Computed values

When Al3BN2P2 (P-4m2) (at 8 GPa) is calculated with HSE06 hybrid DFT, the calculated direct gap E<sub>g</sub>,dir is 1.152 eV.

When Al<sub>2</sub>SnSe (#122) is calculated with DFT (PBEsol) (remark: doubtful), the hole conductivity effective mass (directional harmonic mean) is 0.479 m_0.

Experiment gives CuAlO2 (R-3m) a volume of 10.04 Å³/atom (diffraction). We ran r2SCAN meta-GGA on copper aluminum oxide (#122) and found that its cell volume per atom is 10.9 Å³ per atom.

We ran PBEsol+DMFT on Ti<sub>3</sub>SnO<sub>8</sub> (#215) (using the Zr<sub>3</sub>SnO<sub>8</sub> cell parameters) and found that its largest persistent d-electron local moment in the paramagnet is 0.027 Bohr magnetons and its maximum equal-time d-shell moment is 1.138 Bohr magnetons.

We ran PET-OMAD-S (machine-learned potential) on SrCaAuCu (#38) and found that its bulk modulus B<sub>0</sub> is 40 GPa.

We ran MACE-MPA-0 (machine-learned potential) on SrAgSb (#187) and found that its ΔH<sub>f</sub> is -0.72 eV/atom.

When SrMgAl2Ge2 (P-3m1) is calculated with DFT (PBEsol), the density of states within about 0.2 eV of the Fermi energy is 0.303 states/eV per atom, the Drude ħω_p (rms average over x, y and z) is 5.778 eV, the in-plane Drude plasma frequency is 6.783 eV, the ω<sub>p</sub> ∥ c is 2.849 eV, the direction-averaged ρλ is 15.37 10⁻¹⁶ Ω m² and the (ρλ)_ab is 11.74 10⁻¹⁶ Ω m².

When Ga<sub>3</sub>B<sub>4</sub>P<sub>7</sub> (#119) (biaxially strained by -2% in the (100) plane) is calculated with DFT (PBEsol) (remark: without LO-TO splitting), the top zone-centre optical mode is 718 cm-1.

We ran r2SCAN meta-GGA on BaAl2PtSi (I4mm) and found that its resistivity ρ at 300 K is 23.3 uOhm cm.

When AgInCl4 (I-4, #82) (at 3 gigapascals) is calculated with DFT-LDA (remark: without LO-TO splitting), the top zone-centre optical mode is 326 cm-1.

We ran DFT (PBEsol) on MgScCu (#107) and found that its elastic Debye temperature θ<sub>D</sub> is 386.2 K.

In the lab, unstrained YSi2 (phase not stated) shows a band gap of 0 eV (metallic, no gap). When tetragonal yttrium disilicide (uniaxially strained by +3% along [100], zero transverse strain) is calculated with MVS, the calculated bandgap is 0.00 eV.

When Al<sub>5</sub>P<sub>4</sub>As (#119) (-3.6% axial strain in the [100] direction) is calculated with ωB97X (remark: doubtful: the k-mesh, or the interpolation on it, may be too coarse), the calculated direct gap E<sub>g</sub>,dir is 7.702 eV.

We ran SevenNet-l3i5 (machine-learned potential) on Pt3Au2Cu (P-3m1) (-0.5% uniaxial strain along [1-100]) (remark: without LO-TO splitting) and found that its top zone-centre optical mode is 223 cm-1.

We ran r2SCAN+D3(BJ) on In<sub>3</sub>GaSe<sub>3</sub>S (#160) (pressure: 3 GPa) and found that its lattice parameter along the a axis is 3.844 angstrom, its cell length c is 47.53 angstrom, its density is 5.595 g/cm3, its mean nearest-neighbor separation is 2.538 angstrom, its minimum distance from Ga to its nearest neighbors is 2.476 angstrom and its distance from Ga to its farthest first-shell neighbor is 2.575 angstrom.

We ran r2SCAN+D3(BJ) on BaRuSb (#129) and found that its ΔH<sub>f</sub> is -0.56 eV/atom.

We ran HSE06 hybrid DFT on Na<sub>2</sub>CdSiS<sub>2</sub>Se<sub>2</sub> (#42) (remark: doubtful) and found that its hole conductivity effective mass (directional harmonic mean) is 0.973 m_0.

When CsF<sub>2</sub> (#139) is calculated with HSE06 hybrid DFT, the lowest zone-center optical phonon frequency (negative if imaginary) is 105.4 cm-1.

When H<sub>2</sub>AsPZrO<sub>6</sub> (#143) is calculated with r2SCAN+D3(BJ), the m<sub>e</sub>* is 2.10 m_0.

When nickel monosilicide (#59) ([010]–[100] shear strain: +3%) is calculated with r2SCAN meta-GGA, the lowest zone-center optical phonon frequency (negative if imaginary) is 180.2 cm-1.

We ran r2SCAN meta-GGA on In4P3Sb (P3m1) and found that its density is 5.002 g/cm3, its mean nearest-neighbor separation is 2.591 angstrom, its lattice parameter along the a axis is 4.277 angstrom, its cell length c is 14.12 angstrom and its ⟨d<sub>NN</sub>⟩ (In site, 4-fold coordination) is 2.632 angstrom.

We ran Stillinger-Weber (force field) on Hg<sub>4</sub>Se<sub>3</sub>Te (#156) and found that its lowest zone-center optical phonon frequency (negative if imaginary) is 28.85 cm-1.

We ran r2SCAN+D3(BJ)-ATM on Ba<sub>3</sub>HfTi<sub>2</sub>O<sub>9</sub> (#164) and found that its calculated bandgap is 2.61 eV.

When Ni<sub>2</sub>Ru<sub>3</sub> (#166) is calculated with TM, the density of states within about 0.2 eV of the Fermi energy is 1.452 states/eV per atom.